Computed values

Task: estimate the HSE06 result for RuY2LiO6 [C2/m] (at 5 GPa).
Answer: magnetization M 0.30 μB per atom

Q: What does rev-vdW-DF2 give for MoO3 [Cmcm] (+1.6% biaxial strain in the (100) plane)?
A: The cell volume per atom is 13.1 Å³/atom.
In experiments on unstrained MoO3 (Pnma), the volume is 12.69 Å³/atom (diffraction).

Task: estimate the LDA result for PtNiRh6 [Cmmm].
Answer: magnetization M 0.00 μB per atom

Task: estimate the SevenNet-0 (machine-learned potential) result for SnSr2O4 [P2_1/c] (-0.8% uniaxial strain along [010]).
Answer: E_strain 0.342 meV/atom and uniaxial tensile stress (negative in compression) -0.811 GPa

Q: What does N12 give for Ba2ZnAl [Imm2] (-2.25% biaxial strain in the (100) plane) (remark: doubtful: the k-mesh, or the interpolation on it, may be too coarse)?
A: The electronic DOS in a window of about ±0.2 eV centered on the Fermi energy is 0.750 states/eV per atom, the mean Fermi speed is 3.642 10⁵ m/s and the E_strain is 7.117 meV/atom.

Q: What does HSE06 give for ordered Sr0.5Ca0.5Ni2F6 [C2/m] (+2% biaxial strain in the (001) plane)?
A: The magnetization M is 0.44 μB per atom.

Task: estimate the r2SCAN result for CuV2 [P-3m1].
Answer: cell volume per atom 12.8 Å³/atom

Task: estimate the PBEsol result for Ru2BaAsP [I4mm].
Answer: electronic DOS in a window of about ±0.2 eV centered on the Fermi energy 0.341 states/eV per atom, G_VRH 50.48 GPa, Hill-averaged Young's modulus 128.1 GPa, elastic constant C11 199.5 GPa, elastic constant C12 84.72 GPa and elastic constant C13 58.80 GPa

Q: What does PET-OMat-S (machine-learned potential) give for Co6Hf4Mg3Ca [Pm]?
A: The cell volume per atom is 16.8 Å³/atom.

Q: What does HSE06 give for ordered Mg0.4Cd0.4Zn0.2Te [Imm2]?
A: The strong-absorption onset (α = 10 μm⁻¹) is 3.183 eV, the 589 nm reflectivity is 21.57 %, the n at 589 nm is 2.735, the imaginary part of the refractive index at 589 nm is 0.001, the n at 193 nm is 2.084 and the imaginary part of the refractive index at 193 nm is 2.052.

Q: What does r2SCAN give for CaBiF6 [P3] (remark: doubtful: it includes the strain energy of another functional's geometry)?
A: The relative energy vs. R-3 ordering is 16.18 meV/atom.

Task: estimate the OFR2 result for Pt8Ti [I4/mmm] (-3% uniaxial strain along [110]).
Answer: electronic DOS in a window of about ±0.2 eV centered on the Fermi energy 0.928 states/eV per atom

Task: estimate the PET-OMat-S (machine-learned potential) result for Pd4ZrV2Ge2Si2 [Immm].
Answer: G_VRH 41.77 GPa, Hill-averaged Young's modulus 113.5 GPa, isotropic Poisson ratio (VRH) 0.358, longitudinal sound velocity v_l (polycrystalline) 4.879 km s⁻¹, v_t (polycrystal) 2.292 km s⁻¹ and Debye temperature from elastic constants 307.6 K

Q: What does SevenNet-0 (machine-learned potential) give for MnBaSb [P4/nmm] (remark: not the ground state)?
A: The lowest zone-centre optic mode frequency (negative when imaginary) is 42.85 cm⁻¹.

Task: estimate the HSE06 result for PbSnFe [Ima2] (spins alternating (110) planes) (remark: doubtful: the cell isn't fully relaxed).
Answer: electronic DOS in a window of about ±0.4 eV centered on the Fermi energy 0.481 states/eV per atom, maximum atom-resolved spin moment 3.257 Bohr magnetons and energy relative to the ferromagnetically initialized state 227.2 meV per Fe atom

Q: What does OFR2 give for LiZrGe [I4/mmm]?
A: The electronic DOS in a window of about ±0.2 eV centered on the Fermi energy is 0.380 states/eV per atom.